DFT results

| crystal | space group | theory | calculated energy band gap [eV] | measured |
|---|---|---|---|---|
| Cu4PSe4I | I-4 | DD-RSH-CAM with spin-orbit coupling | 1.3 | - |
| Ca8As2S5 | Cmc2_1 | HSE | 1.5 | - |
| Sn4Zr5N3 | P-3m1 | r²SCAN | 0.0 | - |
| Na2O2 (disodium peroxide) | P-62m | HSE | 4.0 | - |
| Hf6ZnN3 | P2_1/m | r²SCAN | 0.0 | - |
| Sc10C5Sb4HF | P-3m1 | r²SCAN | 0.0 | - |
| Al8Ta3Ti | P4/mmm | r²SCAN | 0.0 | - |
| Be2Zn2CdS5 | C2 | HSE | 4.0 | - |
| SrBaCs2H6 | P2_1/c | DD-RSH-CAM with spin-orbit coupling | 5.0 | - |
| Zn2Hg2Se3S | Pc | r2SCAN+rVV10 | 0.7 | - |
| K3SbO | Cm | HSE | 1.7 | - |
| Y3PtC | Cmcm | GGA-PBEsol | 0.0 | - |
| Na2H4TeO6 | C2/m | HSE | 5.0 | - |
| LuY2PtC | C2/m | r²SCAN | 0.0 | - |
| Mn15NaSe15At | C2 | HSE | 3.0 | - |
| Ta4RhIn2Bi8TlO28 | P1 | HSE | 3.2 | - |
| Pd3RhSi2 | P-62m | r²SCAN | 0.0 | - |
| TaMgBiO6 | P4_2nm | HSE | 2.6 | - |
| InAuO2 | C2/m | HSE | 0.8 | - |
| x-Ca2SiO4 | P21/c | r²SCAN | 5.0 | - |
| cubic SrSnO3 | Pm-3m | r²SCAN | 2.2 | SrSnO3 (Pnma): band gap 3.9 eV (powder, 295 K, UV-Vis-NIR reflectance) |
| In2ZnSiP4 | Pc | r2SCAN+rVV10 | 1.6 | - |
| Al8Ga23TiSb32 | Cmm2 | HSE | 1.2 | - |
| LaCuPd2S4 | P42/mmc | r²SCAN | 0.0 | - |
| Ag4Pd5Y | Cmmm | r²SCAN | 0.0 | - |
| CrSb2O6 | C2/c | r2SCAN+U | 2.3 | - |
| YInTe2 | R-3m | HSE | 0.2 | - |
| Ta4Cd3HgO14 | C2/m | HSE | 3.3 | - |
| WCu2O4 | C2 | r²SCAN | 1.8 | WCu2O4 (P1): band gap 1.97 eV (powder, diffuse reflectance) |
| Ca2ZnAlO7P | P2_1 | HSE | 5.7 | - |
| Ra2SnO4 | I4/mmm | HSE | 3.8 | - |
| AlAs (aluminium arsenide) | - | G0W0 with spin-orbit coupling | 2.4 | band gap 2.15 eV (zincblende, 300 K, indirect) |